Simulation summary

At the r²SCAN level, MgAg₂Cd intermetallic (Fm3̄m) shows an energy of formation of -0.15 eV/atom.

At the GGA-PBEsol level, tetragonal PbTiO3 (P4mm) shows an energy of formation of -2.38 eV/atom. Experiment gives PbTiO3 (P4mm) a formation enthalpy of -1191 kJ/mol (single crystal, 298 K, Knudsen effusion mass spectrometry with DSC heat capacities).

According to r²SCAN, Hf2TcIr (Fm-3m) has an energy of formation of -0.93 eV/atom.

At the r²SCAN level, LaCdSbO (P4/nmm) shows an energy of formation of -1.93 eV/atom.

According to r²SCAN, the potassium sodium silver oxide KNa₂AgO₂ (Pnnm) has an energy of formation of -1.12 eV/atom.

According to r²SCAN, the lithium barium lead oxide Li₂BaPbO₄ (I4̄2m) has an energy of formation of -1.90 eV/atom.

At the r²SCAN level, Ti2GaGe3 (Amm2) shows an energy of formation of -0.45 eV/atom.

At the r2SCAN+rVV10 level, silicon(II) sulfide (SiS) (Cmc2₁) shows an energy of formation of -0.49 eV/atom.

According to r2SCAN+U, the chromium tin sulfide Cr₄SnS₈ (F4̄3m) has an energy of formation of -0.78 eV/atom.

At the r²SCAN level, ZrNbN2 (P4/mmm) shows an energy of formation of -1.52 eV/atom.

According to r²SCAN, Ag₂Au₉In intermetallic (C2/m) has an energy of formation of -0.09 eV/atom.

At the r²SCAN level, MoAl₄ intermetallic (Cmmm) shows an energy of formation of 0.12 eV/atom.

At the r2SCAN+rVV10 level, BaSrHfSnO6 (F-43m) shows an energy of formation of -3.14 eV/atom.

At the r²SCAN level, the praseodymium nickel antimonide PrNiSb (P6₃/mmc) shows an energy of formation of -0.92 eV/atom.

According to r²SCAN, Ti₃CO₃ (P2₁/m) has an energy of formation of -2.55 eV/atom.

At the r2SCAN+rVV10 level, the barium tin phosphide Ba₃Sn₂P₄ (P2₁/c) shows an energy of formation of -0.96 eV/atom.

At the r2SCAN+rVV10 level, In₂C₄As₂N₂H₁₆S₇ (C2/c) shows an energy of formation of -0.31 eV/atom.

At the r2SCAN+rVV10 level, Li2ZnSiTe4 (I-4) shows an energy of formation of -0.61 eV/atom.

At the r²SCAN level, Y₃As₂Te (I4/mmm) shows an energy of formation of -1.74 eV/atom.

At the r2SCAN+rVV10 level, the zirconium aluminum oxide Zr₃AlO (Cmcm) shows an energy of formation of -1.45 eV/atom.

At the r2SCAN+rVV10 level, AgSbTe (Pnma) shows an energy of formation of -0.01 eV/atom.

According to r2SCAN+U, K4CuTeO6 (P-1) has an energy of formation of -1.51 eV/atom.

At the r²SCAN level, Sr2YTaO6 (P21/c) shows an energy of formation of -3.48 eV/atom.

According to HSE, MgHgO2 (R-3m) has an energy of formation of -1.52 eV/atom.